| Formula | Space group | System | expt. | Method | Result |
|---|---|---|---|---|---|
| Mo4SiGe | Pmc21 | - | - | DFT-PBEsol | density 9.135 g/cc; avg. NN distance rNN 2.604 Å; a 4.199 Å; b lattice parameter 7.948 Å; c lattice constant 5.279 Å; average Mo-site bond length (13 nearest neighbors) 2.811 Å |
| Nb5MoCo4 | P4/mmm, no. 123 | - | - | DFT-r2SCAN | density 9.085 g/cc; avg. NN distance rNN 2.660 Å; a 3.199 Å; c lattice constant 14.22 Å; average Nb-site bond length (14 nearest neighbors) 2.848 Å |
| NbWNi2Rh2 | Imm2 | - | - | DFT-r2SCAN | density 12.12 g/cc; avg. NN distance rNN 2.523 Å; a 4.707 Å; b lattice parameter 5.085 Å; c lattice constant 6.866 Å; average Ni-site bond length (6 nearest neighbors) 2.410 Å |
| Mo2Co2Al | Immm | - | - | DFT-r2SCAN | density 8.435 g/cc; avg. NN distance rNN 2.361 Å; a 3.886 Å; b lattice parameter 4.837 Å; c lattice constant 7.054 Å; average Mo-site bond length (11 nearest neighbors) 2.700 Å |
| Ba3CaRu2S9 | P-3m1, no. 164 | - | - | DFT-r2SCAN | density 4.468 g/cc; avg. NN distance rNN 2.570 Å; a 6.958 Å; c lattice constant 8.357 Å; mean distance between the S site and its first-shell neighbors 2.337 Å |
| Tl2MnGeTe4 | I-42m, no. 121 | - | a = 8.399, c = 6.963 Å | DFT-HSE06 | density 6.724 g/cc; avg. NN distance rNN 2.856 Å; a 8.576 Å; c lattice constant 7.029 Å; average Ge-site bond length (4 nearest neighbors) 2.607 Å |
| Ag2SbGaSe4 | Aem2 | - | - | DFT-r2SCAN | density 5.372 g/cc; avg. NN distance rNN 2.501 Å; a 8.425 Å; b lattice parameter 8.963 Å; c lattice constant 11.84 Å |
| TaNbO5 | Pm, no. 6 | at 10 GPa | - | DFT-r2SCAN | density 6.810 g/cc; avg. NN distance rNN 1.900 Å; smallest first-neighbour distance of niobium 1.892 Å; longest Nb bond length in the first coordination shell 2.138 Å; dilatation ΔV/V -10.92 % |
| Sc4ZrCd5 | P4/mmm, no. 123 | - | - | DFT-r2SCAN | density 6.357 g/cc; avg. NN distance rNN 3.038 Å; a 3.508 Å; c lattice constant 17.68 Å; average Cd-site bond length (8 nearest neighbors) 3.046 Å |
| Hf2ZrSnO8 | I-42m, no. 121 | - | - | DFT-PBEsol | density 8.671 g/cc; avg. NN distance rNN 2.033 Å; a 5.053 Å; c lattice constant 10.42 Å; average Sn-site bond length (4 nearest neighbors) 1.987 Å |
| Ca3C | Cmme, no. 67 | - | - | DFT-r2SCAN | density 1.906 g/cc; avg. NN distance rNN 2.731 Å; a 6.386 Å; b lattice parameter 20.06 Å; c lattice constant 3.599 Å; mean distance between the Ca site and its first-shell neighbors 3.416 Å |
| Ga5AlN3As3 | P3m1, no. 156 | - | - | DFT-r2SCAN | density 5.378 g/cc; avg. NN distance rNN 2.093 Å; a 3.569 Å; c lattice constant 17.98 Å; mean distance between the Ga site and its first-shell neighbors 2.070 Å |
| C12H4F4Cl2O2 | P-1 | - | - | r²SCAN+D3(BJ) | density 1.833 g/cc; avg. NN distance rNN 1.267 Å; a 5.649 Å; b lattice parameter 5.708 Å; c lattice constant 9.395 Å; mean distance between the Cl site and its first-shell neighbors 1.708 Å |
| LaIr2In9 | P6/mmm | - | - | DFT-r2SCAN | density 8.990 g/cc; avg. NN distance rNN 2.840 Å; a 8.941 Å; c lattice constant 4.154 Å; average La-site bond length (20 nearest neighbors) 4.012 Å |
| infinite-layer SrCuO2 | P4/mmm, no. 123 | - | a = 3.926, c = 3.432 Å (powder); SrCuO2 (Cmcm): density = 5.32 g/cm³ (single crystal, X-ray density) | DFT-r2SCAN | density 5.747 g/cc; avg. NN distance rNN 2.121 Å; a 3.916 Å; c lattice constant 3.451 Å; average Cu-site bond length (4 nearest neighbors) 1.958 Å |
| antiperovskite Ni3GaC | - | - | - | DFT-r2SCAN | density 8.149 g/cc; avg. NN distance rNN 2.028 Å; a 3.745 Å; average Ni-site bond length (2 nearest neighbors) 1.873 Å |